Simulation summary

## ordered In0.5Al1.5O3 in R-3
MACE-MPA-0+D3(BJ) (machine-learned potential) results
bulk elastic modulus: 176 GPa

## Co3NiSiGe in P3m1
SevenNet-0 (machine-learned potential) results
bulk elastic modulus: 193 GPa

## fcc cobalt metal
PBE results
remark: doubtful
bulk elastic modulus: 210 GPa
experimental value: bulk modulus 187 GPa (fcc)

## CsCl-type caesium iodide in Pm-3m
PBEsol results
bulk elastic modulus: 13 GPa
experimental value: bulk modulus 12.6 GPa (295 K, average of room-temperature measurements in Landolt-Börnstein)

## IrCu2Al in Cmmm
SevenNet-l3i5 (machine-learned potential) results
bulk elastic modulus: 185 GPa

## PbCaO2 in P-6m2
PBEsol results
bulk elastic modulus: 102 GPa

## Y3Sc2Al3N8 in Cm
PET-OMAD-S (machine-learned potential) results
bulk elastic modulus: 184 GPa

## PdPtNi2 in R-3m
EAM (force field) results
bulk elastic modulus: 178 GPa

## TaAl in Cmmm
r2SCAN results
bulk elastic modulus: 168 GPa

## MgSnZn2O4 in C2/m
SevenNet-0 (machine-learned potential) results
bulk elastic modulus: 88 GPa

## SiGe3N4O2 in P1
MACE-MPA-0+D3(BJ) (machine-learned potential) results
bulk elastic modulus: 90 GPa

## ordered Mg0.75Zn0.25Se in Pm-3m
PBE results
bulk elastic modulus: 63 GPa